Compound & Symmetry & Case & measured & Theory & Remark & Result \\
\hline
Pt3CuAl2 & P3m1 & - & - & PBEsol & without LO-TO splitting & top zone-centre optical mode 393 cm^-1 \\
c-boron nitride & - & +2% axial strain along [001] at fixed cross-section & unstrained BN (F-43m): refractive index 2.1 (300 K, infrared) & HSE06+BSE & - & refractive index at 589 nm including excitonic effects 2.249 \\